First-principles data

When CdO8PbSe2 [P321] is calculated with r2SCAN meta-GGA, the volume per atom is 15.7 Å³ per atom.
We ran r2SCAN+rVV10 on CaO3Sn [R-3] and found that its volume per atom is 13.2 Å³ per atom. As measured, CaO3Sn (R-3) has a volume of 13.29 Å³/atom (diffraction).
We ran r2SCAN+U on ZnCr2O7 [I-4] and found that its volume per atom is 26.1 Å³ per atom.
When BGd3O3S3 [P-1] is calculated with DFT (PBE), the volume per atom is 17.2 Å³ per atom. Measurements on it find a volume of 16.86 Å³/atom (293 K, diffraction).
When LaMg2Ni [Cmcm] is calculated with r2SCAN meta-GGA, the volume per atom is 22.3 Å³ per atom. Experimentally, it has a volume of 22.75 Å³/atom (diffraction).
When AgCrF6Pd [Cm] is calculated with r2SCAN+U, the volume per atom is 13.9 Å³ per atom.
When S3SeTh2 [Pmc2_1] is calculated with rev-vdW-DF2, the volume per atom is 22.9 Å³ per atom.
When CdF6Zn2 [R-3] is calculated with r2SCAN+rVV10, the volume per atom is 12.4 Å³ per atom.
We ran r2SCAN meta-GGA on Hf8MnPd3 [P4/mmm] and found that its volume per atom is 19.4 Å³ per atom.
When CsO2Pd [Cmcm] is calculated with r2SCAN meta-GGA, the volume per atom is 24.1 Å³ per atom.
When Ag2S [R-3m] is calculated with r2SCAN+D4, the volume per atom is 22.9 Å³ per atom. Experiment gives Ag2S (P21/c) a volume of 17.97 Å³/atom (diffraction).
We ran DFT (PBE) on K2O3Th [C2/m] and found that its volume per atom is 19.1 Å³ per atom.
When N2TiZn [Pna2_1] is calculated with HSE06 hybrid DFT, the volume per atom is 12.0 Å³ per atom.
We ran r2SCAN meta-GGA on CuMn2Rh [I4/mmm] and found that its volume per atom is 13.3 Å³ per atom.
When LaPd2Be3 [P6/mmm] is calculated with r2SCAN meta-GGA, the volume per atom is 15.3 Å³ per atom.
We ran r2SCAN+rVV10 on As3Ca3Ga [Pnma] and found that its volume per atom is 24.2 Å³ per atom.
We ran r2SCAN+U on Ba2FeWO6 [P4mm] and found that its volume per atom is 13.9 Å³ per atom. In experiments on Ba2FeWO6 (I4/mmm), the volume is 13.38 Å³/atom (diffraction).
When Se4SiZn2 [I-42m] is calculated with r2SCANh, the volume per atom is 24.0 Å³ per atom.
When Al4Cs2O7 [C2/m] is calculated with r2SCAN meta-GGA, the volume per atom is 15.9 Å³ per atom.
When Al3Pt2RhSc3 [P-62m] is calculated with r2SCAN meta-GGA, the volume per atom is 17.3 Å³ per atom.
We ran r2SCAN meta-GGA on AlPtY [P2_13] and found that its volume per atom is 22.1 Å³ per atom.
When AlO2Sc6Zn [Fm-3m] is calculated with r2SCAN meta-GGA, the volume per atom is 16.6 Å³ per atom.
When Ge2RhY [Immm] is calculated with r2SCAN meta-GGA, the volume per atom is 18.8 Å³ per atom.
When Ba2Bi2OYb2 [I4/mmm] is calculated with r2SCAN+rVV10, the volume per atom is 30.4 Å³ per atom.